SiSn (Fm-3m, No. 225) by PET-OMat-S (machine-learned potential) => E_form 0.37 eV per atom
Ag (Fm-3m, No. 225) by r2SCAN => cell volume per atom 17.4 Å3/atom; vs expt.: volume 17.06 Å³/atom (diffraction)
MgCdZnS3 (P3m1) by PBE => theoretical band-gap energy 0.81 eV
MgZnO2 (R-3m, No. 166), +2% axial strain in the [1-100] direction by rigid-ion Morse (force field) => cell volume per atom 9.4 Å3/atom
CaZnPI (R3m) by PBE (remark: doubtful) => hole eff. mass (directional harmonic avg.) 0.285 m₀
Y4PO4Cl (P2/m) by PBE => cell volume per atom 17.0 Å3/atom
beta-quartz GeO2 (P6222) by PET-OMat-S (machine-learned potential) => cell volume per atom 16.8 Å3/atom; vs expt.: GeO2 (P42/mnm): volume 9.20 Å³/atom (diffraction)
GdLaPt4 (F-43m) by PBEsol => net spin moment 1.17 μB per atom
InGa3Se2S2 (P3m1) by LDA => theoretical band-gap energy 0.87 eV
GeHf5N8 (Pm, No. 6) by PBEsol => cell volume per atom 15.0 Å3/atom
NiAg (R-3m), +1% uniaxial strain along [0001] by PBEsol => average Fermi velocity 3.077 10⁵ m/s, strain energy 0.853 meV/atom, uniaxial tensile stress (negative in compression) 2.137 GPa
ScAl3O6 (Cm, No. 8), using the ScGa3O6 cell parameters by optB86b-vdW => hole eff. mass (directional harmonic avg.) 1.342 m₀
Sc2O2Se (I4/mmm, No. 139) by rSCAN => electron effective mass m* 3.13 m₀
Ti2V3MoN6 (P3m1, No. 156), at 15 GPa by r2SCAN => electronic DOS in a window of about ±0.4 eV centered on the Fermi energy 0.629 states/eV per atom
TaPtS4 (P2/m, No. 10), at 3 GPa by PBE+D3(BJ) => cell parameter a 5.259 angstrom, unit cell dimension b 3.464 angstrom, unit-cell parameter c 5.911 angstrom, crystallographic density D_x 7.777 g cm⁻³, mean distance to the closest neighbouring atom 2.419 angstrom, shortest Ta–neighbor distance in the first coordination shell 2.423 angstrom
GaAlNSb (R3m, No. 160) by PBEsol => electronic DOS in a window of about ±0.2 eV centered on the Fermi energy 0.338 states/eV per atom
CaTaTe3 (P6_3/mmc, No. 194) by PBEsol => crystallographic density D_x 6.884 g cm⁻³, mean distance to the closest neighbouring atom 2.945 angstrom, cell parameter a 7.593 angstrom, unit-cell parameter c 5.834 angstrom, mean Ca-site bond distance (CN = 12) 3.668 angstrom
Cs2RbI3 (I4/mmm, No. 139), +1.5% axial strain in the [001] direction by PBE => strain energy 0.735 meV/atom, uniaxial tensile stress (negative in compression) 0.257 GPa
ScGaSb2 (R-3m) by HSE06 => theoretical band-gap energy 0.00 eV
GaAlBN3 (Cm, No. 8), at 4 GPa by LDA => electron effective mass m* 0.61 m₀
PtNi2 (I4/mmm, No. 139), +1.6% axial strain in the [110] direction by LDA => net spin moment 0.54 μB per atom
PtB (P6_3/mmc, No. 194) by optB88-vdW => E_form 0.19 eV per atom
D022 TaNi3 (I4/mmm) by LAK => electronic DOS in a window of about ±0.2 eV centered on the Fermi energy 0.360 states/eV per atom, average Fermi velocity 4.569 10⁵ m/s
LaAu2Si2 (I4/mmm, No. 139), biaxial ε_∥ = -1%, (001) plane by r2SCAN => theoretical band-gap energy 0.00 eV
orthorhombic InS, P21/c before relaxation by PBEsol => theoretical direct gap E_g,dir 1.483 eV; vs expt.: smallest direct gap 2.58 eV (orthorhombic, single crystal, 10 K, optical absorption)
LaScSi (I4/mmm, No. 139), using the LaScGe cell parameters by PBEsol => electronic DOS in a window of about ±0.2 eV centered on the Fermi energy 1.261 states/eV per atom
B2 RuAl (Pm-3m) by PBEsol => cell volume per atom 13.2 Å3/atom; vs expt.: volume 13.39 Å³/atom (diffraction)
Mo2Se3Te (P-3m1, No. 164) by HSE06@PBE => theoretical direct gap E_g,dir 1.327 eV; vs expt.: Mo2Se3Te (alloy, P63/mmc): optical gap 1.42 eV (1 layer, photoluminescence peak)
SnF2 (Fm-3m, No. 225) by PET-OMat-S (machine-learned potential) => cell volume per atom 17.1 Å3/atom; vs expt.: SnF2 (P212121): volume 18.11 Å³/atom (diffraction)
Hf2Si3C5 (P3m1, No. 156) by GLLB-SC (remark: doubtful) => hole eff. mass (directional harmonic avg.) 2.107 m₀
Pb2ZrSnO6 (P4mm, No. 99) by LDA => hole eff. mass (directional harmonic avg.) 0.669 m₀
CuSn4 (Ccce, No. 68), biaxial ε_∥ = -1.5%, (010) plane by PBEsol => cell parameter a 6.195 angstrom, unit-cell parameter c 6.186 angstrom